[HSEsol] CuLa2O16RbW4 (P1): volume = 14 Å³ per atom
[HSE] O7Sc3Ta (Amm2): calculated band gap = 5.2 eV
[HSE] MgO2 (Pa-3): calculated least direct gap = 6.51 eV [experimental value: MgO2 (Pa-3): optical gap = 4.41 eV (nanostructure, UV-Vis absorption)]
[RPBE] Hf3NZr (Cm), (001) surface plane: adsorption energy of H by RPBE = -0.98 eV
[HSE06 with spin-orbit coupling] In2TeSe (P-6m2): band gap by HSE06 with spin-orbit coupling = 0.58 eV, inversion energy by HSE06 (negative if inverted) = 0.58 eV
[r²SCAN] AsCuSiZr (P4/nmm): density = 6.62 g/cm³, energy above competing phases = 14 meV/atom, cohesive energy = 4.96 eV/atom, states at Fermi level = 0.15 per eV per atom
[r2SCAN+U] Mo2O6Sc (P21), (10-1) surface plane: adsorption energy of H2O on a metal or metalloid ion = -1.37 eV, adsorption energy of NH3 on a metal or metalloid ion = -1.59 eV, adsorption energy of H2O on a metal or metalloid ion less that of NH3 = 0.22 eV
[HSE] BiDySe3 (Pnma) (remark: 4f levels left out): calculated band gap = 1.8 eV